Fe3Se4 (Fd-3m) (at 5 GPa) was studied in HSE06 (remark: doubtful: the cell isn't fully relaxed), where its density of electronic states g(E) within roughly 0.4 eV on either side of the Fermi level equals 0.283 states/eV per atom, its spin polarization near the Fermi level equals 57.32 % and its largest single-site spin moment (m_max) equals 3.851 μB. In experiments on Fe3Se4 (monoclinic Cr3S4 type, C2/m) at ambient pressure, the ordered moment is 2.27 μB (powder, for Fe, 4.2 K, neutron diffraction).
GaInB2N4 (R3m, rhombohedral) was studied in PBEsol, where its V/N equals 9 A^3/atom.
AlZr6N (R-3, rhombohedral) was studied in HSE06, where its ΔE_f equals -0.6 eV atom⁻¹.
Within mTASK, AlGa2PAs2 (P3m1, trigonal) is found to have a theoretical direct gap E_g,dir of 2.168 eV.
Within PBEsol, GaCd2CuSe4 (I-42m, tetragonal) is found to have a ΔE_f of -0.5 eV atom⁻¹.
AuNb6Ta (Pm-3, cubic) was studied in HSE06, where its polycrystalline longitudinal sound velocity equals 5.145 km/s, its transverse acoustic velocity v_T in polycrystalline form equals 2.515 km/s and its θ_D^el equals 321.3 K.
Within LDA (VWN), BiAg3 (Pmmn, orthorhombic) is found to have a density of electronic states g(E) within roughly 0.4 eV on either side of the Fermi level of 0.336 states/eV per atom.
Within r2SCAN, Ni2Co (I4/mmm, tetragonal) is found to have a ΔE_f of 0.0 eV atom⁻¹.
In3AlN2PAs (P1, triclinic) ([001] axis strained uniaxially by -1%) was studied in HSE06, where its theoretical direct gap E_g,dir equals 1.016 eV, its E(ε) − E(0) equals 0.746 meV per atom and its tension-positive uniaxial stress equals -1.256 GPa.
Nb2Se3 (P21/m, monoclinic) was studied in PET-OMAD-S (machine-learned potential) (remark: without LO-TO splitting), where its maximum zone-center phonon frequency (no LO-TO splitting) equals 302 cm^-1.
BeSrPH (P3m1, trigonal) was studied in HSE06, where its ΔE_f equals -0.8 eV atom⁻¹.
Cd2PbSTe2 (P3m1, trigonal) was studied in WC, where its theoretical VBM–CBM gap equals 0.5 eV.
Ca3N2 (P-3m1, trigonal) was studied in TPSSh, where its V/N equals 17 A^3/atom.
InAuNiPd (Pmmm, orthorhombic) (biaxially strained by -3% in the (001) plane) was studied in SevenNet-0 (machine-learned potential) (remark: doubtful: it relaxed to a cell whose proportions differ from the given one's by over 8%), where its lowest ω_opt(Γ) (< 0 if imaginary) equals 42.13 cm^-1.
Within PBE0, Zn2GeSiSb4 (I-4, tetragonal) is found to have a V/N of 28 A^3/atom.
La3LuS6 (P3m1) was studied in PBEsol (remark: without LO-TO splitting), where its maximum zone-center phonon frequency (no LO-TO splitting) equals 293 cm^-1.